Simulation summary

| crystal | space group | system | method | result | measured |
|---|---|---|---|---|---|
| Sr2SnO4 | P42/ncm | - | B3PW91 | computed largest energy gap near the Fermi level 4.807 eV; computed electronic gap between occupied and empty levels 4.807 eV | Sr2SnO4 (Cmce): optical gap = 4.6 eV (roughly, at an unstated temperature, by optical absorption) |
| Na2ZnSn2S6 | Fdd2 | Hg substituting for Na, 1 in 8 | DFT-HSE06 | computed largest energy gap near the Fermi level 1.400 eV; computed electronic gap between occupied and empty levels 0.633 eV; total magnetization of the cell 1 μB; highest spin magnetic moment among all atomic sites 0.340 μB | undoped Na2ZnSn2S6 (orthorhombic, Fdd2): band gap = 2.71 eV |
| delafossite copper gallium oxide | - | - | AM05 | computed largest energy gap near the Fermi level 0.935 eV; computed electronic gap between occupied and empty levels 0.935 eV | band gap = 2.55 eV (powder, optical absorption) |
| TiGeTe4 | - | neutral Te antisite on the Ti site (TeTi) in a sheet, 36-atom simulation cell | r²SCAN+D3(BJ) | computed largest energy gap near the Fermi level 0.628 eV; computed electronic gap between occupied and empty levels 0.628 eV | - |
| La2ScAlO6 | R3 | neutral Al antisite on the La site (AlLa) (site 2 of 2), 30-atom simulation cell | DSH | computed largest energy gap near the Fermi level 6.379 eV; computed electronic gap between occupied and empty levels 6.379 eV | - |
| Rh2O3(II)-type alumina | - | - | BEEF-vdW | computed largest energy gap near the Fermi level 5.515 eV; computed electronic gap between occupied and empty levels 5.515 eV | Al2O3 (α (sapphire), R-3c): band gap = 8.8 eV |
| SrSi7P10 | P1 | P-site Te (TeP) (site 10 of 10), 10% Te-doped | DFT-HSE06 | computed largest energy gap near the Fermi level 0.865 eV; computed electronic gap between occupied and empty levels 0.000 eV | - |
| spinel silicon nitride | - | Si-site Sb (SbSi) (4-fold site), 16.7% Sb-doped | AM05 | computed largest energy gap near the Fermi level 2.071 eV; computed electronic gap between occupied and empty levels 0.000 eV | undoped Si3N4 (cubic spinel, Fd-3m): band gap = 4.8 eV (powder, soft X-ray absorption and emission spectroscopy) |
| Cd4SSeTe2 | Amm2 | I substituting for Se, 1 in 4 | DFT-HSE06 | computed largest energy gap near the Fermi level 1.266 eV; computed electronic gap between occupied and empty levels 0.000 eV | - |
| α-AlF3 | R-3c | Cl substituting for F, 1 in 24 | mBJ | computed largest energy gap near the Fermi level 9.657 eV; computed electronic gap between occupied and empty levels 9.657 eV | undoped AlF3 (R-3c): band gap = 11.0 eV (approximate value) |
| Ra2ZrSnO6 | Fm-3m | - | SCAN | computed largest energy gap near the Fermi level 4.337 eV; computed electronic gap between occupied and empty levels 4.337 eV | - |
| ordered AgGaS1.5Te0.5 | C2 | Ga-site Pb (PbGa), 1-in-8 replacement | DFT-HSE06 | computed largest energy gap near the Fermi level 0.896 eV; computed electronic gap between occupied and empty levels 0.435 eV; total magnetization of the cell 0.999 μB; highest spin magnetic moment among all atomic sites 0.146 μB | - |